Sr2Bi2O5 in Pnma, on the r2SCAN structure / G₀W₀@HSE06 / theoretical E_gap 4.24 eV
rock-salt YbS in #225 / PBEsol / theoretical E_gap 0.00 eV [measured: optical gap = 0.98 eV (optical spectroscopy)]
LaVI5O16 in #14 / r2SCANh / theoretical E_gap 2.94 eV
Rb3Nb2AsSe11 in Cc, on the r2SCAN+rVV10 structure / an optimally tuned hybrid with spin-orbit coupling / theoretical E_gap 2.24 eV
Ru2VSi in Fm-3m / HSEsol / theoretical E_gap 0.00 eV
Cs2In2(Te4O10)(TeO3)2 in #2, on the r2SCAN structure / an optimally tuned hybrid with spin-orbit coupling / theoretical E_gap 5.22 eV
γ-Ag2WO4 in #227 / r2SCANh / theoretical E_gap 3.03 eV [measured: band gap = 3.21 eV (powder, diffuse reflectance)]
terbium vanadium oxide (TbVO4) in #141 / B3LYP (remark: 4f levels left out) / theoretical E_gap 4.79 eV
scheelite-type SrMoO4 in I41/a / RPBE / theoretical E_gap 3.76 eV
cubic SnTe, on the r2SCAN structure / DD-r2SCANH (remark: without spin–orbit coupling, which may invert its bands) / theoretical E_gap 0.18 eV [measured: band gap = 0.3 eV (0 K)]
rubidium copper zirconium sulfide (RbCuZrS3) in #63, on the r2SCAN structure / r2SCAN0 / theoretical E_gap 2.37 eV [measured: band gap = 1.44 eV (diffuse reflectance)]
thallium cadmium iodide (Tl4CdI6) in #128 / r2SCANh / theoretical E_gap 2.98 eV [measured: band gap = 2.8 eV (direct)]
AgVO2(IO3)2 in #56 / HSE06+D3 / theoretical E_gap 2.92 eV
monoclinic Sm2O3, on the r2SCAN structure / HSE06 (remark: 4f levels left out) / theoretical E_gap 5.26 eV [measured: Sm2O3 (B-form, C2/m): optical gap = 5.04 eV (film, 298 K, UV absorption edge)]
orthorhombic BaBr2 in Pnma, on the r2SCAN+rVV10 structure / DD-RSH-CAM with spin-orbit coupling / theoretical E_gap 6.48 eV
lithium strontium aluminum nitride (LiSrAl3N4) in #2, on the r2SCAN structure / G₀W₀@r2SCAN / theoretical E_gap 4.81 eV [measured: optical gap = 4.7 eV]
GaV4S8 in F-43m / r2SCAN0 / theoretical E_gap 2.37 eV [measured: band gap = 0.26 eV (cubic lacunar spinel, single crystal, 300 K, infrared reflectivity)]
TlBiTe2 in R-3m / revPBE / theoretical E_gap 0.55 eV
Sr(OH)2 in Pnma / HSEsol / theoretical E_gap 5.90 eV
potassium copper sulfide (KCu3S2) in #12 / PBE+D3 / theoretical E_gap 0.52 eV [measured: band gap = 1.46 eV (powder, UV-vis absorption)]
Ag3CuS2 in I41/amd / r2SCAN0 / theoretical E_gap 1.92 eV [measured: band gap = 1.05 eV (jalpaite, 298 K, direct)]
ilmenite NiTiO3 / PBE0 / theoretical E_gap 5.18 eV
bixbyite La2O3 / optB88-vdW / theoretical E_gap 3.42 eV [measured: La2O3 (C-form, Ia-3): optical gap = 5.6 eV (film, onset of strong absorption, UV absorption edge)]
rubidium tin bromide (RbSn2Br5) in #140, on the r2SCAN+rVV10 structure / PBEsol-1/2 / theoretical E_gap 3.51 eV [measured: optical gap = 3.2 eV (powder, optical spectroscopy)]